{"compound": "monoclinic CaPbI4", "space_group": "#12", "method": "r2SCAN+rVV10", "atomic volume [Å3/atom]": 41.4}
{"compound": "Pt5Cd3", "space_group": "I4/mmm", "method": "r2SCAN", "bulk elastic modulus [GPa]": 181}
{"compound": "LiMgN", "space_group": "Pnma", "method": "r2SCAN", "bulk elastic modulus [GPa]": 104}
{"compound": "orthorhombic AgAlSnSe4", "space_group": "#74", "method": "HSE06", "atomic volume [Å3/atom]": 24.1}
{"compound": "Ca7Al4Ge6", "space_group": "Cmmm", "system": "(010) surface", "method": "PBEsol", "specific surface energy [J m⁻²]": 0.53}
{"compound": "rhombohedral Sc3TiC2", "space_group": "#166", "method": "r2SCAN", "ΔEf [eV per atom]": -0.59}
{"compound": "monoclinic Na2LaAcO2N2H2", "space_group": "#12", "method": "PBE0", "calculated VBM–CBM gap [eV]": 4.07}
{"compound": "orthorhombic Pd3Ge", "space_group": "#62", "method": "r2SCAN", "net spin moment [Bohr magnetons per atom]": 0.00}
{"compound": "η-TiNi3", "space_group": "#194", "method": "r2SCAN+rVV10", "calculated VBM–CBM gap [eV]": 0.00}
{"compound": "tetragonal Fe2Co4IrPt8Al", "space_group": "#123", "method": "r2SCAN", "atomic volume [Å3/atom]": 13.8}
{"compound": "Ca4La6IrPd39Al10", "space_group": "Pmm2", "system": "interstitial B", "method": "r2SCAN", "binding energy of a single interstitial B atom [eV]": 2.15, "relaxation volume of one B interstitial [Å^3]": 5.0}
{"compound": "rock-salt SrTe", "space_group": "#225", "method": "an optimally tuned hybrid with spin-orbit coupling", "calculated VBM–CBM gap [eV]": 2.84, "experimental value": "smallest direct gap 3.6 eV (optical spectroscopy)"}
{"compound": "Sc5RuS4", "space_group": "I4/m", "method": "r2SCAN", "ΔEf [eV per atom]": -1.68}
{"compound": "orthorhombic Cd4Te3S", "space_group": "#25", "method": "r2SCANh", "atomic volume [Å3/atom]": 32.3}
{"compound": "trigonal BaCu2SnSe4", "space_group": "#152", "method": "r2SCAN+rVV10", "atomic volume [Å3/atom]": 26.1, "experimental value": "BaCu2SnSe4 (Ama2): volume 26.37 Å³/atom (298 K, diffraction)"}
{"compound": "LiZn2AlO4", "space_group": "Pmn21", "method": "r2SCAN+rVV10", "crystal density [g cm⁻³]": 4.39, "signed distance to the hull of all other phases (positive above) [meV atom⁻¹]": 18, "energy of cohesion [eV per atom]": 4.84}
{"compound": "tetragonal GeSi3(211) surface", "space_group": "#115", "method": "r2SCAN", "specific surface energy [J m⁻²]": 1.40}
{"compound": "tetragonal Y2Ge2SCl", "space_group": "#129", "method": "r2SCAN", "bulk elastic modulus [GPa]": 75}
{"compound": "SrIn2Se2S2", "space_group": "Cccm", "method": "HSEsol", "net spin moment [Bohr magnetons per atom]": 0.00}
{"compound": "orthorhombic LaTh2ON3", "space_group": "#62", "method": "r2SCAN+rVV10", "ΔEf [eV per atom]": -2.25}
{"compound": "tetragonal ScNbSi", "space_group": "#139", "method": "r2SCAN", "crystal density [g cm⁻³]": 4.97, "energy of cohesion [eV per atom]": 5.71, "density of states at the Fermi level [per eV per atom]": 0.765}
{"compound": "rhombohedral Al3VO6", "space_group": "#146", "method": "r2SCAN", "shear modulus [GPa]": 120, "tensile modulus [GPa]": 311}
{"compound": "WMoO6", "space_group": "P21/c", "system": "(001) surface", "method": "r2SCAN", "ionization energy [eV]": 8.08}
{"compound": "orthorhombic Zr3Ru2OsB3(010) surface", "space_group": "#38", "method": "r2SCAN", "electron work function [eV]": 3.65}
{"compound": "orthorhombic Zr3Ge5", "space_group": "#63", "method": "r2SCAN", "net spin moment [Bohr magnetons per atom]": 0.00}
{"compound": "monoclinic Ag2InGaTe2Se2(20-1) surface", "space_group": "#5", "method": "r2SCAN+rVV10", "specific surface energy [J m⁻²]": 0.42}
{"compound": "trigonal B3AsP2", "space_group": "#156", "method": "r2SCAN+rVV10", "bulk elastic modulus [GPa]": 162}
{"compound": "cubic Lu4CoIr3", "space_group": "#229", "method": "r2SCAN", "shear modulus [GPa]": 66, "tensile modulus [GPa]": 171}
{"compound": "orthorhombic Ni3Ta7O20", "space_group": "#35", "method": "r2SCAN", "remark": "the magnetic order is undecided", "largest atomic magnetic moment [μ_B]": 1.62, "volume magnetization μ0M [T]": 0.17, "absolute spin polarisation at the Fermi level [%]": 93, "ferromagnetic stabilization energy relative to the lowest competing magnetic order [meV per magnetic atom]": 0.0}
{"compound": "Sc2Co3Ga", "space_group": "P63/mmc", "method": "PBEsol", "ΔEf [eV per atom]": -0.48}
{"compound": "orthorhombic Sr3(SO4)F4(011) surface", "space_group": "#51", "method": "r2SCAN", "specific surface energy [J m⁻²]": 0.49}
{"compound": "tetragonal PdSiSe3(110) surface", "space_group": "#128", "system": "slab: large", "method": "the study of adsorption in HSE06 (starting from r2SCAN+rVV10's structures)", "HSE06 adsorption energy of CO [eV]": -0.27}